Simulation summary

* rhombohedral AlInGa2O6 (space group R3), neutral indium-on-aluminum antisite (In_Al), 40-atom supercell, elemental reference states: LDA (remark: doubtful: it includes the strain energy of another functional's geometry) E_f 4.31 eV
* monoclinic WMo3S5Se3 (space group Pm), neutral vacant selenium site (Va_Se) (next to 2 Mo and 1 W), 24-atom supercell, elemental reference states: PBEsol (remark: doubtful: it includes the strain energy of another functional's geometry) E_f 2.79 eV
* (11-20) rhombohedral Ga4AlP5 surface (space group R3m), 7.7-Å-thick slab: PBEsol electron affinity (EA) 4.31 eV
* hexagonal ScAuSi (space group P-6m2), titanium substituting for scandium (Ti_Sc) (site 1 of 2), doped with 25% titanium: LDA electronic density of states near the Fermi level (within about 0.4 eV) 0.360 states/eV per atom
* monoclinic Ba2Sc4HfZrO12 (space group Pm): LDA average electron effective mass 1.37 m_0
* Ge3Si3N8 (space group Pm): r²SCAN (remark: doubtful: it includes the strain energy of another functional's geometry) formation energy per atom -0.71 eV atom⁻¹
* GaTe (gallium telluride), neutral vacant tellurium site (Va_Te) in a sheet, 36 atoms per supercell: WC (remark: doubtful) VBM depth below vacuum 5.17 eV
* GeSiO4 (space group Cmmm), neutral O vacancy (next to 1 Ge and 2 Si), under -1.5% of biaxial strain in the (001) plane ({001} on the underlying tetragonal axes), 24-atom cell, from the pure elements: MACE-MPA-0 (machine-learned potential) E_f 4.84 eV
* BaCu2As2, slab model of the (101) surface, ≈8-Å-thick layer, indices in the ordered crystal's lattice basis: optB88-vdW workfunction 4.61 eV
* tetragonal Ti3NbCo8 (space group P-4m2), neutral vacant titanium site (Va_Ti) (next to 12 Co and 4 Ti), 24 atoms per supercell: rev-vdW-DF2 electronic density of states near the Fermi level (within about 0.4 eV) 1.401 states/eV per atom
* AuCu3-type LuGa3: LDA (remark: doubtful) electronic density of states near the Fermi level (within about 0.4 eV) 0.330 states/eV per atom
* tetragonal Sr2CaPbO (space group P4/mmm): PBEsol (remark: doubtful) arithmetic mean of the Voigt and Reuss shear moduli 38.45 GPa, Hill Young's modulus EH 91.58 GPa, Poisson's ratio from the Hill-averaged bulk and shear moduli 0.191, aggregate compressional wave velocity VP 4.190 km/s, shear sound speed (polycrystalline) 2.590 km/s, Debye temperature derived from elastic moduli 289.3 K
* monoclinic CsGaTe2 (space group C2/c), neutral lithium interstitial (Li_i), 32-atom supercell, elemental reference states: MACE-MPA-0 (machine-learned potential) E_f -0.57 eV
* Ge2Se3S (space group C2): PBE reciprocal of the direction-averaged inverse hole effective mass 0.447 m_0
* (001) rocksalt zirconium carbide surface, 18.8-Å-thick slab: optB88-vdW workfunction 4.44 eV; vs lab value: ZrC (Fm-3m): work function = 3.9 eV
* trigonal Hf6NiSb2 (space group P31m), germanium substituting for antimony (Ge_Sb), site fraction 1/6: PBE energy of substitution -0.17 eV
* hexagonal SiC (silicon carbide) (space group P6_3/mmc), (10-10) surface plane, 12.4-Å-thick slab: r²SCAN electronic density of states near the Fermi level (within about 0.2 eV) 0.320 states/eV per atom
* (110) alpha-Bi2Pd surface (space group C2/m), 8.2-Å-thick slab: PBE workfunction 4.13 eV
* 4H-tin diselenide (space group P6_3mc), two-dimensional crystal, 3 layers thick: LDA (remark: doubtful) electron affinity (EA) 5.77 eV; vs lab value: SnSe2 (P-3m1): electron affinity = 5.18 eV (n-type)
* rhombohedral chromium(III) chloride: rVV10 highest spin moment of any atom 2.584 μ_B; vs lab value: ordered moment = 2.86 μB (for Cr, at 5.5 K, by neutron diffraction, on a single crystal)
* (100) monoclinic TiAl4 surface (space group C2/m), 3.6-Å-thick slab: LDA workfunction 4.58 eV
* InGaS3 (space group R32): PBE C33 123.1 GPa, C44 18.79 GPa
* Ni2SSe (space group P-6m2), (11-20) surface, 3.6 Å film: PBE average nearest-neighbour interatomic distance 2.253 Å, distance between the top and bottom atomic planes of the slab 2.454 Å, shortest interatomic distance d_min 2.209 Å
* fluorite-type LuH2 (space group Fm-3m), (111) surface, 8.7 Å film: PBE E_surf 0.85 J/m^2
* anatase HfO2 (space group I41/amd), Pd substituting for Hf, 1 in 10: HSE06@PBE (remark: doubtful) theoretical largest energy gap near the Fermi level 3.338 eV; vs lab value: undoped HfO2 (phase not stated): band gap = 5.8 eV (approximate value)
* (11-20) α-lithium gallate surface, 8.7-Å-thick slab: PBEsol E_surf 1.64 J/m^2
* (001) anosovite-type tantalum(V) nitride surface, 15.5-Å-thick slab: PW91 electron affinity (EA) 3.55 eV
* trigonal Ge3N4 (germanium nitride) (space group P31c), indium substituting for germanium (In_Ge) (site 2 of 2), site fraction 1/12: PBE+D3(BJ) (remark: doubtful: it includes the strain energy of another functional's geometry) energy of substitution 2.89 eV
* (11-20) rhombohedral TiNiSi4 surface (space group R-3m), 7.3-Å-thick slab: PBEsol workfunction 4.58 eV
* triclinic GeSi2 (space group P-1): PBE cell parameter a 3.940 Å, unit cell dimension b 6.813 Å, lattice parameter c 10.41 Å
* (110) bcc indium surface, 10.5-Å-thick slab: PW91 (remark: doubtful) electronic density of states near the Fermi level (within about 0.2 eV) 0.466 states/eV per atom
* anatase-type tin dioxide (space group I4_1/amd): rigid-ion Morse (force field) volume 13.2 Å3/atom; vs lab value: SnO2 (P42/mnm): volume = 11.91 Å³/atom (diffraction)